AsAtS (P2₁/m, No. 11) | DFT-r2SCAN | mean atomic volume 33 A^3/atom
Al₂AsBP₂ (P3m1, No. 156), (101̄0) in-plane biaxial strain of -0.5% | DFT-r2SCAN | mean atomic volume 18 A^3/atom
ordered Pb₂SnSTe₀.₅Se₁.₅ (C2, No. 5) | DFT-HSE06 | mean atomic volume 29 A^3/atom
ordered ScTe₀.₅Se₁.₅ (Cm, No. 8) | DFT-r2SCAN | mean atomic volume 23 A^3/atom
HfNb₃O₆ (R3̄, No. 148) | DFT (LDA) | mean atomic volume 14 A^3/atom
BaCu₂S₃SeTi (P1, No. 1) | DFT-r2SCAN | mean atomic volume 23 A^3/atom
Al₂F₉Sc (P3̄m1, No. 164) | DFT-r2SCAN | mean atomic volume 13 A^3/atom
PtS₃Se₃Sn₂ (P3m1, No. 156) | optB88-vdW | mean atomic volume 24 A^3/atom
B₃InP₂Sb₂ (Cmm2, No. 35) | DFT (LDA) | mean atomic volume 18 A^3/atom
stannite Cu₂GeHgTe₄ (I4̄2m, No. 121) | SevenNet-0 (machine-learned potential) | mean atomic volume 30 A^3/atom
Ni₂RhSc₃ (P4/mmm, No. 123) | r²SCAN+rVV10 | mean atomic volume 16 A^3/atom
Ir₂Si (Fm3̄m, No. 225) | r²SCAN+rVV10 | mean atomic volume 15 A^3/atom
CaPdGa2Sn (Fmm2) | mBEEF | mean atomic volume 21 A^3/atom
HfMo₄Sc (F4̄3m, No. 216), at 5 GPa | DFT-HSE06 | mean atomic volume 17 A^3/atom
GeLu₂MgO₆ (R3, No. 146) | r²SCAN+SOC | mean atomic volume 11 A^3/atom
bcc Ta, +2% uniaxial strain parallel to [001] | EAM (force field) | mean atomic volume 18 A^3/atom [experiment: unstrained Ta (Im-3m): volume 18.06 Å³/atom (diffraction)]
ordered Sn₀.₂Si₀.₈ (Imma, No. 74) | DFT-r2SCAN | mean atomic volume 23 A^3/atom
BiClSe (Cmc2₁, No. 36) | rVV10 | mean atomic volume 30 A^3/atom
AgCaCu (P4/nmm, No. 129) | DFT-r2SCAN | mean atomic volume 21 A^3/atom
BiNa₂O₄Y (P2/m, No. 10), at 2.5 GPa | DFT-HSE06 | mean atomic volume 14 A^3/atom
Ru₂Si (P6̄2m, No. 189) | HISS | mean atomic volume 13 A^3/atom
AlSr₂Zn₃ (Cm, No. 8) | PET-MAD-S 1.6 (machine-learned potential) | mean atomic volume 24 A^3/atom
InSSeZr (R3m, No. 160) | DFT-r2SCAN | mean atomic volume 25 A^3/atom
Ag₂HgS₄Si (Pmn2₁, No. 31) | DFT-r2SCAN | mean atomic volume 22 A^3/atom
CSi₆Sn (P4̄2m, No. 111), (001) in-plane biaxial strain of +2.4% | SCAN+rVV10 | mean atomic volume 19 A^3/atom
BiGaMg (F4̄3m, No. 216) | TM | mean atomic volume 26 A^3/atom
N₃Sc₂Zr (Immm, No. 71) | HSE12s | mean atomic volume 11 A^3/atom
CaCl₃In (Cmcm, No. 63) | DFT (LDA) | mean atomic volume 25 A^3/atom
fluorite-type Al₂Pt (Fm3̄m, No. 225) | PET-MAD-S 1.6 (machine-learned potential) | mean atomic volume 17 A^3/atom [experiment: volume 17.20 Å³/atom (diffraction)]
GaY (Cmcm, No. 63) | r²SCAN+SOC | mean atomic volume 24 A^3/atom [experiment: volume 23.79 Å³/atom (diffraction)]
ordered K₀.₅Na₀.₅CuSe (P3̄m1, No. 164) | DFT-r2SCAN | mean atomic volume 22 A^3/atom
Bi2Pd (Fm-3m) | DFT-r2SCAN | mean atomic volume 26 A^3/atom [experiment: Bi2Pd (I4/mmm): volume 24.46 Å³/atom (diffraction)]